| Crystal | Symmetry | Case | Functional | Remark | Result |
|---|---|---|---|---|---|
| ZnAlPS | P3m1 | - | HSEsol | - | magnetic moment 0.00 μ_B/atom |
| LiCaAs | Pnma, #62 | - | r²SCAN+rVV10 | - | theoretical band gap 1.49 eV |
| NaTi<sub>2</sub>O<sub>2</sub>N | P-3m1, #164 | - | r2SCAN | - | cell volume per atom 10.1 Å³ per atom |
| LuNi | I4<sub>1</sub>/amd, #141 | elements: metals | r2SCAN | another defect is cheaper | lowest antisite pair formation energy 4.43 eV |
| ScRhO<sub>3</sub> | Ibca, #73 | - | r2SCAN | - | shear modulus μ 66 GPa; Young's modulus of elasticity 179 GPa |
| mercuric fluoride | P4<sub>2</sub>/mnm, #136 | - | r²SCAN+rVV10, averaged at 300 K | - | average effective mass of holes 1.99 m₀ |
| Ba2Hf3O8 | C2/m | - | an estimate of Ce³⁺'s light (r²SCAN+U ΔSCF and a learned potential's force constants, scaled to measurement) | - | estimated E<sub>em</sub> (Ce³⁺, 5d→4f) 3.49 eV |
| Ga2GeTe | P-4m2 | - | r²SCAN+rVV10 | - | density ρ 5.40 g/cc; E<sub>hull</sub> (compound itself excluded from the hull) 10 meV per atom; energy of cohesion 3.37 eV per atom |